DFT results

formula & space group & case & method & optical permittivity ε_opt & observed \\
\hline
barium pentatitanate & P2_1/c & - & r2SCAN+D3 & 5.43 & - \\
Gd2CuO4 & I4/mmm & on the r2SCAN structure & r2SCAN with independent particles and HSE06's gap & 5.11 & electronic permittivity 5.9 (single crystal, in the basal plane, 300 K, infrared reflectance) \\